SevenNet-0+D3(BJ) (machine-learned potential) gives Ga3AlIn2N6 (P31m) a bulk elastic modulus of 172 GPa.
PBE predicts that WMoO6 (Pmn21) has a theoretical E$_g$ (direct) of 2.179 eV.
PBE+D3 predicts that SiGe$_2$N$_4$ (P2$_1$/m, No. 11) (remark: doubtful: it includes the strain energy of another functional's geometry) has a heat of formation of -0.43 eV/atom.
PBE gives tetragonal tungsten(VI) oxide (P4/ncc, No. 130) a theoretical E$_g$ (direct) of 0.783 eV. In experiments on WO3 (P21/c), the smallest direct gap is 3.5 eV (direct optical gap, photoelectrochemical).
PBE gives a neutral Ge vacancy (site 5 of 9) in Ge3Si (P3m1) (36-atom cell) a mean radial shift ⟨Δr⟩ of the defect's first neighbours (negative if inward) of -0.620 Å and a maximum host-atom displacement of 2.322 Å.
PBE gives the theta-Al$_2$Cu(101) surface (thickness t = 5.7 Å) an E$_{vac}$ − E$_F$ of 4.43 eV.
HSE06@PBE predicts that the ordered Mg$_{0.25}$Zn$_{0.75}$O(010) surface (Cm, No. 8) (thickness t = 6.5 Å) has a theoretical E$_g$ (direct) of 3.572 eV. In the lab, Mg0.25Zn0.75O (alloy, wurtzite, P63mc) shows a band gap of 3.8 eV (film, 300 K, optical absorption).
PBEsol predicts that the (11-20) surface of IrAl3 (P63/mmc) (4.3 Å film) has an E$_{vac}$ − E$_F$ of 4.63 eV.